Computed values

SiB3 [Imma] | r2SCAN meta-GGA | Fröhlich polaron binding energy Ep (hole): 8 meV | electron Fröhlich polaron binding energy: 7 meV
AgBiCr4O14 [I4] | r2SCAN meta-GGA | energy of the nonpolar reference structure relative to the polar phase: 514 meV atom⁻¹
NaAcPo2 [R-3m] | r²SCAN+rVV10 | mean force-constant self-term for Na: 19 N/m | mean force-constant self-term for Ac: 87 N/m | mean force-constant self-term for Po: 59 N/m
BiF5 [I4/m] | r²SCAN+rVV10 (remark: without LO-TO splitting) | maximum zone-center phonon frequency (no LO-TO splitting): 598 cm⁻¹ [experiment: highest zone-centre phonon 618 cm⁻¹ (powder, 293 K, infrared spectroscopy)]